Task: estimate the r2SCAN meta-GGA result for AlH2P3O10 in P2_1/c, #14.
Answer: band gap pressure coefficient 76.4 meV/GPa, theoretical band gap volume deformation potential -3.03 eV, theoretical change in the smallest direct energy gap per unit volumetric strain -3.03 eV and bulk modulus 39.7 GPa

Q: What does r2SCAN meta-GGA give for Sc4In2O9 in P-3c1?
A: The band gap pressure coefficient is 29.2 meV/GPa, the theoretical band gap volume deformation potential is -5.36 eV, the theoretical change in the smallest direct energy gap per unit volumetric strain is -5.36 eV and the bulk modulus is 184 GPa.

Q: What does r2SCAN meta-GGA give for Ca3SiO in Pnma, #62?
A: The band gap pressure coefficient is -41.8 meV/GPa, the theoretical band gap volume deformation potential is 2.67 eV, the theoretical change in the smallest direct energy gap per unit volumetric strain is 2.67 eV and the bulk modulus is 64.0 GPa.

Task: estimate the r2SCAN meta-GGA result for perovskite TcCaO3.
Answer: band gap pressure coefficient -0.1 meV/GPa, theoretical band gap volume deformation potential 0.01 eV, theoretical change in the smallest direct energy gap per unit volumetric strain 0.17 eV, logarithmic derivative of the magnetic moment with respect to volume 0.45 and bulk modulus 190 GPa

Q: What does r2SCAN+rVV10 give for SnBr2 in P6_3/m, #176?
A: The band gap pressure coefficient is -88.5 meV/GPa, the theoretical band gap volume deformation potential is 1.27 eV, the theoretical change in the smallest direct energy gap per unit volumetric strain is 1.27 eV and the bulk modulus is 14.4 GPa.

Task: estimate the r2SCAN+rVV10 result for VAgRb2Se4 in Fddd, #70.
Answer: band gap pressure coefficient -1.4 meV/GPa, theoretical band gap volume deformation potential 0.03 eV, theoretical change in the smallest direct energy gap per unit volumetric strain 0.10 eV and bulk modulus 19.1 GPa

Q: What does r2SCAN+U+rVV10 give for Re2VO9 in Cmc2_1, #36?
A: The band gap pressure coefficient is -51.0 meV/GPa, the theoretical band gap volume deformation potential is 1.75 eV, the theoretical change in the smallest direct energy gap per unit volumetric strain is 1.75 eV, the logarithmic derivative of the magnetic moment with respect to volume is 0.16 and the bulk modulus is 34.4 GPa.

Task: estimate the r2SCAN meta-GGA result for alpha-GaO2H in Pnma, #62.
Answer: band gap pressure coefficient 67.1 meV/GPa, theoretical band gap volume deformation potential -9.20 eV and bulk modulus 137 GPa

Q: What does r2SCAN+rVV10 give for C12H24N3O12Tb in R3, #146 (remark: 4f levels left out)?
A: The band gap pressure coefficient is -82.0 meV/GPa, the theoretical band gap volume deformation potential is 1.59 eV, the theoretical change in the smallest direct energy gap per unit volumetric strain is 1.12 eV and the bulk modulus is 19.3 GPa.

Task: estimate the r2SCAN meta-GGA result for Na2W4O13 in C2/m.
Answer: band gap pressure coefficient -7.7 meV/GPa, theoretical band gap volume deformation potential 0.45 eV, theoretical change in the smallest direct energy gap per unit volumetric strain 1.34 eV and bulk modulus 58.1 GPa

Q: What does r2SCAN meta-GGA give for Mg7Sr6H26 in C2/m, #12?
A: The band gap pressure coefficient is -20.0 meV/GPa, the theoretical band gap volume deformation potential is 0.81 eV, the theoretical change in the smallest direct energy gap per unit volumetric strain is 0.71 eV and the bulk modulus is 40.7 GPa.

Task: estimate the r2SCAN+rVV10 result for C14H12CoN4O2 in C2/c, #15.
Answer: band gap pressure coefficient -59.1 meV/GPa, theoretical band gap volume deformation potential 0.74 eV, theoretical change in the smallest direct energy gap per unit volumetric strain 0.72 eV, logarithmic derivative of the magnetic moment with respect to volume 0.06 and bulk modulus 12.4 GPa

Task: estimate the r2SCAN+rVV10 result for PaRb3S8 in I-42m, #121.
Answer: band gap pressure coefficient -6.2 meV/GPa, theoretical band gap volume deformation potential 0.13 eV, theoretical change in the smallest direct energy gap per unit volumetric strain 0.18 eV and bulk modulus 21.6 GPa

Q: What does r2SCAN meta-GGA give for Zr2BaF10 in C2/c, #15?
A: The band gap pressure coefficient is 66.6 meV/GPa, the theoretical band gap volume deformation potential is -2.60 eV, the theoretical change in the smallest direct energy gap per unit volumetric strain is -2.98 eV and the bulk modulus is 39.0 GPa.

Q: What does r2SCAN+rVV10 give for SnBa2Sb2 in Cmc2_1, #36?
A: The band gap pressure coefficient is -24.5 meV/GPa, the theoretical band gap volume deformation potential is 0.77 eV, the theoretical change in the smallest direct energy gap per unit volumetric strain is -0.69 eV and the bulk modulus is 31.4 GPa.

Task: estimate the r2SCAN meta-GGA result for LaAlWO6 in P312.
Answer: band gap pressure coefficient 1.9 meV/GPa, theoretical band gap volume deformation potential -0.28 eV, theoretical change in the smallest direct energy gap per unit volumetric strain -0.28 eV and bulk modulus 149 GPa

Q: What does r2SCAN+rVV10 give for Bi3LaS6 in P2_1/m, #11?
A: The band gap pressure coefficient is 14.5 meV/GPa, the theoretical band gap volume deformation potential is -0.67 eV, the theoretical change in the smallest direct energy gap per unit volumetric strain is -1.04 eV and the bulk modulus is 46.2 GPa.

Q: What does r2SCAN+rVV10 give for TiS2 in R-3m?
A: The band gap pressure coefficient is -79.1 meV/GPa, the theoretical band gap volume deformation potential is 1.98 eV, the theoretical change in the smallest direct energy gap per unit volumetric strain is 0.53 eV and the bulk modulus is 25.0 GPa.
In experiments on TiS2 (P-3m1), the bulk modulus is 45.9 GPa (by x-ray diffraction under pressure).

Q: What does r2SCAN+rVV10 give for C10H9NO6Zn in P-1, #2?
A: The band gap pressure coefficient is -135 meV/GPa, the theoretical band gap volume deformation potential is 2.17 eV, the theoretical change in the smallest direct energy gap per unit volumetric strain is 1.65 eV and the bulk modulus is 16.1 GPa.

Task: estimate the r2SCAN+rVV10 result for Mg(NO3)2·6H2O in P2_1/c, #14.
Answer: band gap pressure coefficient 12.6 meV/GPa, theoretical band gap volume deformation potential -0.27 eV, theoretical change in the smallest direct energy gap per unit volumetric strain -0.57 eV and bulk modulus 21.8 GPa

Q: What does r2SCAN+U give for VAlIn2O6 in R3, #146?
A: The band gap pressure coefficient is -7.9 meV/GPa, the theoretical band gap volume deformation potential is 1.48 eV, the theoretical change in the smallest direct energy gap per unit volumetric strain is 1.12 eV, the logarithmic derivative of the magnetic moment with respect to volume is 0.14 and the bulk modulus is 189 GPa.

Q: What does r2SCAN+U give for Zn3Cr4P6O24 in P-1, #2?
A: The band gap pressure coefficient is 23.3 meV/GPa, the theoretical band gap volume deformation potential is -3.32 eV, the theoretical change in the smallest direct energy gap per unit volumetric strain is -3.31 eV, the logarithmic derivative of the magnetic moment with respect to volume is 0.09 and the bulk modulus is 142 GPa.

Q: What does r2SCAN+rVV10 give for CuRb3Cl5 in Ibam, #72?
A: The band gap pressure coefficient is -89.0 meV/GPa, the theoretical band gap volume deformation potential is 1.47 eV, the theoretical change in the smallest direct energy gap per unit volumetric strain is 1.42 eV, the logarithmic derivative of the magnetic moment with respect to volume is 0.03 and the bulk modulus is 16.5 GPa.

Task: estimate the r2SCAN+rVV10 result for La4N2SeS2 in C2/m.
Answer: band gap pressure coefficient -137 meV/GPa, theoretical band gap volume deformation potential 4.05 eV and bulk modulus 29.6 GPa